Simulation summary

RbAsTe2 [P4/mbm] / PBEsol / volume 33.9 Å³ per atom
Fe2OSe [R-3m] / LDA (remark: not the ground state) / volume 12.1 Å³ per atom
GeSi2O6 [C222], +1.6% uniaxial strain along [001] / PBE / volume 14.9 Å³ per atom
CuAuHf4 [C2/m, No. 12], -2% (001) biaxial strain / PBEsol / volume 18.7 Å³ per atom
Al3BiSc2O9 [Cmmm, No. 65] / MACE-MPA-0 (machine-learned potential) / volume 10.3 Å³ per atom
Cr3NiO7 [R-3, No. 148] / PBE+U / volume 11.5 Å³ per atom
Ga3Al3NP5 [Cm], +1% uniaxial strain along [010] / PBE / volume 19.2 Å³ per atom
barium manganese arsenide [I4/mmm, No. 139], collinear AFM, moments changing sign from one (110) plane to the next / PBE / volume 22.8 Å³ per atom
Sr2TiRuO6 [I4/m] / vdW-DF / volume 12.7 Å³ per atom
gold / WC / volume 17.1 Å³ per atom [measured: volume 16.88 Å³/atom (293 K, diffraction)]
AlIn3P4 [P-43m, No. 215], -2.4% (001) biaxial strain / r²SCAN / volume 23.7 Å³ per atom
Fe3LaSi2 [P6/mmm, No. 191], +1.2% (0001) biaxial strain / PBE / volume 15.2 Å³ per atom